Experiment gives unstrained TiPdGe (P-62m) a = 6.603, c = 3.7 Å (293 K, diffraction). We ran r2SCAN meta-GGA on TiPdGe (P-62m) (+2% uniaxial strain along [1-100]) and found that its length of lattice vector a is 6.688 Å, its unit-cell parameter c is 3.674 Å, its mass per unit volume is 8.033 g/cm³, its average nearest-neighbor distance is 2.561 Å, its minimum first-shell coordination distance d_min of Ge is 2.480 Å and its longest Ge–X distance (X = first-shell neighbor) is 2.745 Å. When triclinic ZrTa3Pt2Ge4 (P1) is calculated with r2SCAN meta-GGA, the length of lattice vector a is 3.709 Å, the b-axis length is 5.596 Å, the unit-cell parameter c is 8.829 Å, the mass per unit volume is 12.96 g/cm³ and the average nearest-neighbor distance is 2.551 Å.